Computed values

We ran r2SCAN on B3 beryllium telluride and found that its volume is 22.8 Å³ per atom. When MnWO4 (P2/c) is measured, the volume is 11.50 Å³/atom (diffraction). We ran r2SCAN+D3 on MnWO₄ (manganese tungstate) (No. 13) (remark: D3 may have made this false) and found that its volume is 11.3 Å³ per atom. We ran vdW-DF3-opt2 on perovskite potassium copper fluoride (No. 140) (remark: in its own antiferromagnetic order) and found that its net magnetic moment is 0.00 μB per atom. When orthorhombic perovskite sodium manganese trifluoride is calculated with rev-vdW-DF2, the elastic constant C33 is 91.1 GPa, the elastic constant C44 is 20.8 GPa and the elastic constant C66 is 26.1 GPa. When BiMn2O5 (Pbam) is calculated with r2SCAN, the formation energy is -1.88 eV per atom. When NiS (P63/mmc) is measured, a = 3.42, c = 5.3 Å (β, B8). We ran MS2 on α-nickel(II) sulfide (No. 194) and found that its lattice constant a is 3.465 Å and its lattice constant c is 5.394 Å. Measurements on WC (P-6m2) find a C33 of 972 GPa (single crystal) and a C44 of 328 GPa (single crystal). When α-tungsten carbide is calculated with revPBE, the elastic constant C33 is 926 GPa, the elastic constant C44 is 294 GPa and the elastic constant C66 is 231 GPa. As measured, ErPt2 (Fd-3m) has a = 7.575 Å (diffraction). We ran revPBE+D3 on C15 ErPt₂ and found that its lattice constant a is 7.546 Å. Experimentally, YbVO4 (I41/amd) has a volume of 12.87 Å³/atom (diffraction). We ran optB88-vdW on YbVO4 (I41/amd) and found that its volume is 13.2 Å³ per atom. We ran SCAN on KYbSiS₄ (No. 4) and found that its formation energy is -1.49 eV per atom. Experiment gives BaY2CuO5 (Pnma) a volume of 13.66 Å³/atom (diffraction). We ran PBE on BaY2CuO5 (Pnma) and found that its volume is 14.0 Å³ per atom. When siderite (FeCO3) (R-3c) is calculated with r2SCAN+D3 (remark: D3 may have made this false), the calculated band gap is 1.01 eV. Experiment gives LiH (Fm-3m) a C44 of 46.37 GPa (single crystal, 298 K, 7Li isotope, adiabatic). We ran r2SCAN on LiH (Fm-3m) and found that its elastic constant C33 is 83.3 GPa, its elastic constant C44 is 51.6 GPa and its elastic constant C66 is 51.6 GPa. We ran B3LYP on tetragonal FeTe (P4/nmm) and found that its calculated least direct gap is 1.64 eV. In experiments on Fe2BP3O12 (P63/m), the volume is 11.49 Å³/atom (293 K, diffraction). We ran revPBE on Fe₂BP₃O₁₂ (No. 176) and found that its volume is 12.4 Å³ per atom. We ran vdW-DF3-opt2 on defect chalcopyrite zinc thiogallate (No. 82) and found that its formation energy is -0.78 eV per atom.